DFT results

At the DFT (PBE) level, VHfCN (#160) shows a density of electronic states g(E) within roughly 0.2 eV on either side of the Fermi level of 0.467 states/eV per atom and a Fermi-surface average of v_F of 3.875 10⁵ m/s.

According to DFT (r2SCAN), TaNb3As2P2 (#8) ((001) biaxial strain, ε_∥ = +2%, ε_⊥ = 0) (remark: doubtful) has a density of electronic states g(E) within roughly 0.2 eV on either side of the Fermi level of 0.156 states/eV per atom.

According to DFT (LDA), Ge2Al2Te5 (#164) (remark: doubtful) has a density of electronic states g(E) within roughly 0.2 eV on either side of the Fermi level of 0.145 states/eV per atom.

At the DFT (PBEsol) level, Ti2TaNbW4 (P2/m) (+1.5% uniaxial strain along [100], other dimensions held) shows a density of electronic states g(E) within roughly 0.2 eV on either side of the Fermi level of 1.143 states/eV per atom, an E_strain of 3.505 meV atom⁻¹ and a uniaxial stress σ (positive in tension) of 4.812 GPa.

At the r²SCAN+D3(BJ) level, In2Ga2N3As (P3m1) (at 1 GPa) (remark: doubtful: the k-mesh, or the interpolation on it, may be too coarse) shows a density of electronic states g(E) within roughly 0.2 eV on either side of the Fermi level of 0.158 states/eV per atom.

According to MS2, SnZnTe2 (#99) has a density of electronic states g(E) within roughly 0.2 eV on either side of the Fermi level of 0.386 states/eV per atom and a Fermi-surface average of v_F of 6.165 10⁵ m/s.

According to TPSS, Re2SSeTe2 (#156) has a density of electronic states g(E) within roughly 0.2 eV on either side of the Fermi level of 0.842 states/eV per atom.

At the DFT (PBE) level, Fe3Ni4Hg (#47) (-0.8% (001) biaxial strain) shows a density of electronic states g(E) within roughly 0.2 eV on either side of the Fermi level of 0.819 states/eV per atom, a spin polarization around the Fermi energy of -56.60 %, a largest single-site spin moment (m_max) of 2.803 μ_B, an E_strain of 0.998 meV atom⁻¹ and a mean in-plane stress (negative in compression) of -1.397 GPa.

According to PW91, Ag2Pb (P6/mmm) (remark: doubtful) has a density of electronic states g(E) within roughly 0.2 eV on either side of the Fermi level of 0.348 states/eV per atom and a Fermi-surface average of v_F of 8.262 10⁵ m/s.

According to optB86b-vdW, alpha-moly disilicide (+2% (110) biaxial strain) has a density of electronic states g(E) within roughly 0.2 eV on either side of the Fermi level of 0.097 states/eV per atom.

According to DFT (LDA), rock-salt scandium monoantimonide (ε_[001] = +1%, uniaxial) has a density of electronic states g(E) within roughly 0.2 eV on either side of the Fermi level of 0.188 states/eV per atom, a Fermi-surface average of v_F of 6.889 10⁵ m/s, an E_strain of 1.177 meV atom⁻¹ and a uniaxial stress σ (positive in tension) of 1.655 GPa.

At the LAK level, RuPtPdNi (#47) shows a density of electronic states g(E) within roughly 0.2 eV on either side of the Fermi level of 1.325 states/eV per atom and a Fermi-surface average of v_F of 3.356 10⁵ m/s.

At the DFT (LDA) level, SrBaRu2O6 (#123) (remark: doubtful) shows a density of electronic states g(E) within roughly 0.2 eV on either side of the Fermi level of 0.787 states/eV per atom and a largest single-site spin moment (m_max) of 0.674 μ_B.

According to revPBE, Ag3Bi (#221) has a density of electronic states g(E) within roughly 0.2 eV on either side of the Fermi level of 0.290 states/eV per atom and a Fermi-surface average of v_F of 10.81 10⁵ m/s.

According to DFT (PBEsol), Pt2CuAl2 (#156) (keeping the Ni2CuAl2 lattice) has a density of electronic states g(E) within roughly 0.2 eV on either side of the Fermi level of 0.399 states/eV per atom.

According to AM05, B2 lithium auride has a density of electronic states g(E) within roughly 0.2 eV on either side of the Fermi level of 0.252 states/eV per atom, a Fermi-surface average of v_F of 11.01 10⁵ m/s, a shear modulus (VRH average) of 21.69 GPa, an E_Hill of 59.17 GPa, an elastic stiffness c11 of 78.97 GPa and an elastic stiffness c12 of 69.45 GPa.

At the DFT (PBE) level, LuNi2B2C (lutetium nickel borocarbide) (#139) shows a density of electronic states g(E) within roughly 0.2 eV on either side of the Fermi level of 0.504 states/eV per atom, a directionally averaged bare plasma frequency of 4.647 eV, an ω_p (basal plane) of 4.724 eV, an unscreened plasma frequency along c of 4.488 eV, a bulk resistivity × MFP, directional mean of 9.615 10⁻¹⁶ Ω m² and a ρλ perpendicular to the c-axis of 9.526 10⁻¹⁶ Ω m². Measurements on it find a plasma energy of 4 eV (single crystal) and a plasma energy of 3.3 eV (in the basal plane, at room temperature, by infrared reflectance, on a single crystal).

At the DFT (PBE) level, GeSn2 (#119) (remark: doubtful) shows a density of electronic states g(E) within roughly 0.2 eV on either side of the Fermi level of 0.093 states/eV per atom.

At the DFT (r2SCAN) level, SrZn2Ge2 (I4/mmm) (-2% uniaxial strain along [100]) shows a density of electronic states g(E) within roughly 0.2 eV on either side of the Fermi level of 0.191 states/eV per atom, an E_strain of 2.649 meV atom⁻¹ and a uniaxial stress σ (positive in tension) of -2.096 GPa.

According to DFT (PBE), SnSbF (#187) has a density of electronic states g(E) within roughly 0.2 eV on either side of the Fermi level of 0.446 states/eV per atom.

At the rev-vdW-DF2 level, GeSb2SeTe3 (#160) (remark: doubtful) shows a density of electronic states g(E) within roughly 0.2 eV on either side of the Fermi level of 0.198 states/eV per atom.

At the DFT (PBE) level, Pb5C3Ge2 (#160) (remark: doubtful) shows a density of electronic states g(E) within roughly 0.2 eV on either side of the Fermi level of 0.407 states/eV per atom.

According to DFT (LDA), V6CuNi (#200) has a density of electronic states g(E) within roughly 0.2 eV on either side of the Fermi level of 1.401 states/eV per atom.

According to DFT (PBE), ErZn5 (#191) (ε_[0001] = -1.5%, uniaxial) (remark: doubtful: the cells may be in different spin or electronic states, so their differences needn't come from the stated change) has a density of electronic states g(E) within roughly 0.2 eV on either side of the Fermi level of 1.103 states/eV per atom, a spin polarization around the Fermi energy of -69.60 %, a largest single-site spin moment (m_max) of 2.482 μ_B, an E_strain of -6.842 meV atom⁻¹ and a uniaxial stress σ (positive in tension) of -1.619 GPa.